formula  symmetry  system  method  remark  result  measured
costibite cobalt antimony sulfide  Pmn2₁  -  MACE-MPA-0 (machine-learned potential)  -  mean atomic volume 17 Å3/atom  volume = 17.15 Å³/atom (diffraction)
NbSb₃O₁₀  Cm  -  PBEsol  -  average distance from Sb to its 6 nearest neighbors 2.012 angstrom; average distance from Nb to its 6 nearest neighbors 2.005 angstrom  -
CoNiTi₂O₆  R3  -  PBEsol  not the ground state  formation energy from the elements -2.1 eV/atom  -
CsRbFCl  P4mm  (110) surface, 9.5 Å film  PBE  -  avg. NN distance rNN 2.867 angstrom; height difference between the highest and lowest nuclei in the film 6.589 angstrom; shortest interatomic distance 2.631 angstrom  -
ordered W₀.₅Mo₀.₅  C2/m  (100) surface, 13.3 Å film  r²SCAN  -  D(E) averaged from about 0.2 eV below to about 0.2 eV above EF 0.607 states/eV per atom  -
AlBAs₂  R3m  (11-20) surface, 12.8 Å film  LDA  -  surface energy per unit area 0.7 J m⁻²  -
Ba₂ZrPbO₆  Fm-3m  Pb_Ba⁰ defect, 40-atom cell, from the pure elements  PBE  doubtful: it includes the strain energy of another functional's geometry  defect formation enthalpy ΔHf 4.2 eV  -
ordered In₀.₆Al₀.₂Ga₀.₂P  Cm  -  GFN1-xTB (tight binding)  -  VRH shear modulus G 31.09 GPa; VRH-averaged elastic modulus E 81.25 GPa; highest phonon frequency at q = 0 for the cell used in the calculation 398.7 cm⁻¹; mixing enthalpy with respect to Imm2 In₃Al₂P₅ and Imm2 In₃Ga₂P₅ -13.00 meV atom⁻¹; Poisson's ratio (Hill) 0.307; empirically predicted hardness HV 4.694 GPa  -
SnGeSi2O8  Cmm2  In substituting for Si (site 1 of 2), 1 in 4  LDA  doubtful  total spin moment ms of the cell 0.322 μB; max. atomic spin moment ms 0.075 μB  -
Hf₃Sb  P6₃/mmc  (0001) surface, 10.3 Å film  r²SCAN  -  work function φ 4.1 eV  -
InTe (indium monotelluride)  P6₃/mmc  As_Te defect, 1 in 16  MACE-MPA-0+D3(BJ) (machine-learned potential)  -  substitutional energy 0.8 eV  -
ordered Hf₀.₅Zr₀.₅C  R-3m  (10-10) surface, 4.7 Å film  PBEsol  -  D(E) averaged from about 0.2 eV below to about 0.2 eV above EF 0.827 states/eV per atom  -
wurtzite copper iodide  -  (10-10) surface, 14.5 Å film  rev-vdW-DF2  -  IP 4.8 eV  CuI (F-43m): ionisation energy = 6 eV (photoemission threshold)
ScZnInO₄  R3m  (11-20) surface, 5.1 Å film  PBEsol  -  surface energy per unit area 1.2 J m⁻²  -
GeSb₂Se₄  R3m  -  r²SCAN  -  theoretical lowest direct bandgap 0.463 eV  -
Mo₂N (dimolybdenum nitride)  R-3m  (10-11) surface, 9.8 Å film  WC  -  work function φ 3.7 eV  Mo2N (phase not stated): work function = 5.33 eV
Na₆CuAgO₄  R-3  -  PBEsol+U  doubtful  reciprocal of the direction-averaged inverse hole effective mass 3.106 m_e  -
VCrB₄  Immm  -  optB86b-vdW  doubtful: it includes the strain energy of another functional's geometry  formation energy from the elements -0.5 eV/atom  -
MgCdZnS₃  P3m1  Vac_Zn⁰ defect, 24-atom cell, from the pure elements  PET-OMat-S (machine-learned potential)  -  defect formation enthalpy ΔHf 4.0 eV  -
SbSeBr (antimony selenobromide)  Pnma  Vac_Sb⁰ defect, 24-atom cell  PBE+D3  doubtful  total spin moment ms of the cell 0.333 μB; max. atomic spin moment ms 0.130 μB  -
ordered In₀.₆Ga₀.₄As  Cm  (11-20) surface, 6.3 Å film  MACE-MPA-0 (machine-learned potential)  -  surface energy per unit area 0.5 J m⁻²  -
V₂NbTa₂C₅  Immm  (001) surface, 15.3 Å film  SevenNet-l3i5 (machine-learned potential)  -  surface energy per unit area 2.8 J m⁻²  -
ScInGaAlO₆  Cm  -  MACE-MPA-0 (machine-learned potential)  -  VRH shear modulus G 25.96 GPa; VRH-averaged elastic modulus E 72.90 GPa; highest phonon frequency at q = 0 for the cell used in the calculation 707.8 cm⁻¹; Poisson's ratio (Hill) 0.404; polycrystalline longitudinal sound velocity 5.745 km/s; isotropic aggregate VS 2.306 km/s  -
wurtzite magnesium selenide  P6₃mc  (10-10) surface, 14.6 Å film  PBEsol  -  avg. NN distance rNN 2.529 angstrom; height difference between the highest and lowest nuclei in the film 12.59 angstrom; shortest interatomic distance 2.448 angstrom  -